Calculated properties

delta1-MoN | DFT (r2SCAN) | atomic volume: 10.1 Å³/atom [measured: MoN (P63mc): volume = 10.01 Å³/atom (diffraction)]
Cs3SO4F (P-43m) | DFT (PBEsol) | average electron effective mass: 0.45 m_e
CaO, +1.6% biaxial strain in the (111) plane, other dimensions held | DFT (LDA) (remark: without LO-TO splitting) | maximum zone-center phonon frequency (no LO-TO splitting): 269 cm-1 [measured: unstrained CaO (Fm-3m): highest zone-centre phonon = 295 cm⁻¹ (infrared dielectric response)]
InAl2PAs2 (P3m1), +1% uniaxial strain along [0001] | PET-MAD-S 1.6 (machine-learned potential) | atomic volume: 24.0 Å³/atom
Y3TaS7 (Cmcm) | hybrid DFT (HSE06) | calculated minimum vertical band gap: 1.616 eV | directionally averaged hole effective mass (harmonic mean): 0.751 m_e
CuSiPS (R3m) | hybrid DFT (HSE06) | calculated bandgap: 1.00 eV
TaRu (P4/nmm) | DFT (r2SCAN) | calculated bandgap: 0.00 eV
Ag2SeI4 (I4/m) | MACE-MPA-0 (machine-learned potential) | atomic volume: 39.0 Å³/atom
CsZnP (P-6m2) | MS1 (remark: doubtful) | average electron effective mass: 0.18 m_e
Ti3MnFe2 (P4/mmm) | DFT (PBEsol) | incompressibility: 202 GPa
Ag3Cu (I4/mmm) | DFT (r2SCAN) | electron-phonon resistivity at 300 K: 2.3 micro-ohm cm
Sc2Se3 (C2/m) | GAM | atomic volume: 25.7 Å³/atom
HfSeTe (P3m1) | HSE06+D3(BJ) | atomic volume: 25.9 Å³/atom
YSc2Cu3O6 (C2/m) | DFT (r2SCAN) (remark: doubtful) | directionally averaged hole effective mass (harmonic mean): 3.798 m_e
In3B3As2Sb4 (P3m1) | SevenNet-l3i5 (machine-learned potential) | E_form: 0.25 eV per atom
ordered Ga0.25Al0.75N (P-4m2), -1.2% biaxial strain in the (001) plane | DFT (r2SCAN) | calculated bandgap: 3.74 eV [measured: Ga0.25Al0.75N (alloy, wurtzite, P63mc): band gap = 5.25 eV (film, 300 K, deep-UV photoluminescence)]
MgZn2O3 (Imm2) | rigid-ion Morse (force field) | E − E(P-3m1): 103.0 meV per atom
SrCu2GeP (I4mm), on the lattice of SrPd2GeP | DFT (r2SCAN) | mean nearest-neighbour distance: 2.647 Å | avg. NN distance at the Cu site (4 neighbors): 2.503 Å
Hf3ZnAl2 (P4/mmm) | PET-MAD-S 1.6 (machine-learned potential) | modulus of rigidity (Hill average): 59.31 GPa | Hill Young's modulus EH: 151.2 GPa | elastic stiffness constant C11: 179.4 GPa | elastic stiffness constant C12: 69.34 GPa | elastic stiffness constant C13: 89.16 GPa | elastic stiffness constant C33: 152.6 GPa
Al2BPAs2 (P3m1), at 3 GPa | DFT (PBEsol) | lowest optical-branch frequency at the BZ center (negative for an imaginary mode): 55.59 cm-1 | κl,avg (300 K): 16.02 W/mK | phonon thermal conductivity perpendicular to the c-axis at 300 K: 16.75 W/mK | κL along the c axis at 300 K: 14.57 W/mK | Tr(κL)/3 at 300 K with zero isotopic mass variance: 16.05 W/mK
L10 VPt, +1.5% biaxial strain in the (100) plane | DFT (PBEsol) | lowest optical-branch frequency at the BZ center (negative for an imaginary mode): 159.9 cm-1
orthorhombic Cu2GeSe3 | DFT (PBEsol) | DOS near EF (about ±0.2 eV): 0.155 states/eV per atom | modulus of rigidity (Hill average): 27.48 GPa | Hill Young's modulus EH: 73.03 GPa | Poisson's ratio (Voigt–Reuss–Hill average): 0.329 | vL (polycrystal): 4.349 km/s | transverse wave speed cT in a polycrystalline solid: 2.196 km/s [measured: longitudinal speed of sound = 4.02 km/s (298 K, ultrasonic), transverse speed of sound = 2.41 km/s (298 K, ultrasonic)]
MgSnSbBi (R3m) | PET-OMat-S (machine-learned potential) | lowest optical-branch frequency at the BZ center (negative for an imaginary mode): 19.95 cm-1
chalcopyrite CuBSe2, +1% biaxial strain in the (001) plane | DFT (PBEsol) | lowest optical-branch frequency at the BZ center (negative for an imaginary mode): 73.12 cm-1